First-principles data

compound; symmetry; system; functional; computed band gap [eV]; lab value
orthorhombic BaScAuS₃; Cmcm, no. 63; -; r²SCAN; 1.7; -
cubic CsNa₂Bi; Fm3̄m, no. 225; (110) face, 11.5 Å thick layer; WC; 0.1; -
MgSc3Zn; Cmcm; (110) surface, 9.1 Å film; WC; 0.0; -
orthorhombic Cs₂AgAs; Cmcm, no. 63; -; HSE; 1.7; -
orthorhombic SnO (tin(II) oxide); P2₁2₁2₁, no. 19; (010) face, 5.4 Å thick layer; HSE; 2.9; bulk SnO (P4/nmm): band gap = 0.7 eV
Rh4GaAl3; P4/mmm; -; r²SCAN; 0.0; -
orthorhombic In₃GaAlSb₅; Imm2, no. 44; -; HISS; 1.0; -
CaNiPN; -; (100) film, about 7 Å thick (on the ordered crystal's own axes), with Pb for the outermost Ca; HSE; 0.0; -
monoclinic InGa₂Te₂Se; Cm, no. 8; -; r²SCAN+D3(BJ); 1.2; -
TaPtNiCu; I-4m2; -; r²SCAN; 0.0; -
zinc-blende boron monophosphide; -; (110) face, 19.2 Å thick layer; HSE; 1.2; bulk BP (F-43m): band gap = 2.0 eV (300 K)
monoclinic Cd₄S₃Te; Cm, no. 8; -; GGA-PBEsol; 0.3; -
tetragonal LaRuFeP₂; I4̄m2, no. 119; (100) face, 9.8 Å thick layer; HSE; 0.0; -
trigonal Sn₂NiF₆; P3̄, no. 147; 2D slab, 1L; PBEsol+DMFT; 5.3; -
TiNi4; I4/m; (110) surface, 4.0 Å film; HSE; 0.0; -
PtPS; P213; -; LDA; 0.0; -
CaAuZn3; Cmcm; -; vdW-DF3-opt2; 0.0; -
tetragonal CuGa₂AsTe₂; I4̄m2, no. 119; (100) face, 8.3 Å thick layer; HSE; 0.7; -
La₂PtPd; -; (112̄0) surface slab, approximately 8 Å thick, {110} in cubic notation, with yttrium replacing the outermost lanthanum; HSEsol; 0.0; -
monoclinic Ta₂MnFe₇Cd₂; Pm, no. 6; -; HSE; 0.0; -
CaMgS₂; -; (001) surface slab, ca. 8 Å thick, in the ordered crystal's own setting, outermost Mg sites occupied by Mn; HISS; 3.8; -
Sr4P2ClBr; P2/m; -; WC; 1.5; -
monoclinic Ir₃Cu₄Al₃; P2/m, no. 10; -; GGA-PBEsol; 0.0; -
orthorhombic ScCuSnS₃; Cmc2₁, no. 36; -; HSE; 2.0; -